crystal  space group  system  method  remark  calculated min. direct gap [eV]  experiment
ZrAl₂CaO₆  R32  -  GGA-PBEsol  -  3.626  -
lithium bromide  P6₃/mmc  -3% isotropic strain within the (10-10) plane  GLLB-SC  -  8.362  unstrained LiBr (NaCl structure, Fm-3m): band gap 7.6 eV
Sn₂PbCaO₆  Amm2  -  LAK  -  3.101  -
InPS4  I-4  +0.75% biaxial strain in the (100) plane  GGA-PBEsol  -  2.354  unstrained InPS4 (I-4): band gap 3.44 eV
tungsten(VI) chloride  Im-3m  -  HSE06@PBE  -  3.402  -
TiZr₂HfO₈  Amm2  -  HSEsol  -  4.455  -
ScMgKH₆  P-6m2  -  GGA-PBEsol  -  1.147  -
HfSnO₄  Cmmm  with the lattice vectors of SnGeO₄  GW (G0W0@PBE)  -  5.130  -
silicon dioxide  P2₁2₁2₁  -  LDA  -  5.387  SiO2 (P42/mnm): optical gap 8.75 eV (single crystal, 290 K, optical absorption threshold)
Zn₃STe₂  P3m1  -  HSE06@PBE  -  1.234  -
GaBiO₃  R3c  -0.75% isotropic strain within the (0001) plane  HSE06@PBE  -  4.622  -
rhombohedral germanium monoselenide  -  -  GW (G0W0@PBE)  doubtful: the step to a band edge, which was taken from another method's bands, may not hold here  0.236  GeSe (Pnma): smallest direct gap 1.15 eV (single crystal, room-temperature absorption)
AlGa₂YN₄  P-42m  -  WC  -  2.110  -
antifluorite Li2Te  Fm-3m  -  GW (G0W0@PBE)  -  4.710  -
half-Heusler LuNiBi  F-43m  -  PBE0  -  1.659  -
GaB2N2P  Amm2  on the lattice of AlB2N2P  LDA  -  0.909  -